Benchmark for K3YbSi2O7 (P63/mcm)

Volume
- calculated, r²SCAN: 15.17 Å³/atom
- lab: 15.13 Å³/atom (diffraction)